Task: estimate the HSE06+D3(BJ) result for ordered Zr0.5Ti0.5Te2 (space group #12) (at 1 gigapascals).
Answer: cell volume per atom 26 Å^3/atom

Q: What does DFT-LDA give for ZrC (zirconium carbide) (space group #191)?
A: The cell volume per atom is 13 Å^3/atom.
When ZrC (Fm-3m) is measured, the volume is 12.98 Å³/atom (298 K, diffraction).

Q: What does r2SCAN meta-GGA give for NaAlAsH (space group #186) (at 12 gigapascals)?
A: The cell volume per atom is 15 Å^3/atom.

Q: What does DFT (PBEsol) give for TaPdIn (space group #63)?
A: The cell volume per atom is 17 Å^3/atom.

Q: What does rVV10 give for PtH2Br2 (space group #65)?
A: The cell volume per atom is 18 Å^3/atom.

Task: estimate the DFT (PBEsol) result for Cu3AgCl4 (space group I-42m) (+0.8% biaxial strain in the (001) plane).
Answer: cell volume per atom 20 Å^3/atom

Q: What does DFT-LDA give for chalcopyrite copper gallium sulfide (uniaxial strain ε = -3% along [110])?
A: The cell volume per atom is 18 Å^3/atom.
In the lab, unstrained CuGaS2 (I-42d) shows a volume of 18.75 Å³/atom (diffraction).

Q: What does optPBE-vdW give for AuAgPb4 (space group #123)?
A: The cell volume per atom is 30 Å^3/atom.

Task: estimate the DFT (PBEsol) result for ThSi2-type yttrium disilicide (space group #141) (uniaxial strain ε = -3% along [100]).
Answer: cell volume per atom 19 Å^3/atom
In the lab, unstrained YSi2 (P6/mmm) shows a volume of 17.71 Å³/atom (diffraction).

Task: estimate the DFT (PBEsol) result for MgSc2Pd3 (space group P4/mmm) (at 2.5 GPa).
Answer: cell volume per atom 17 Å^3/atom

Q: What does r2SCAN+D3(BJ) give for Ba2SrLa3N3O3 (space group Cm)?
A: The cell volume per atom is 19 Å^3/atom.

Task: estimate the PET-OMAD-S (machine-learned potential) result for AlVO4 (aluminum vanadate) (space group #63).
Answer: cell volume per atom 11 Å^3/atom

Task: estimate the DFT (PBEsol) result for Pt3CdAg (space group #10).
Answer: cell volume per atom 16 Å^3/atom

Task: estimate the DFT (PBEsol) result for AlGa2PAs2 (space group #119).
Answer: cell volume per atom 22 Å^3/atom

Q: What does HSE06 hybrid DFT give for CaAg5Mg (space group #119)?
A: The cell volume per atom is 20 Å^3/atom.

Task: estimate the MACE-MPA-0+D3(BJ) (machine-learned potential) result for HfSnPt2Se8 (space group #10) (uniaxial strain ε = +1.2% along [100]).
Answer: cell volume per atom 23 Å^3/atom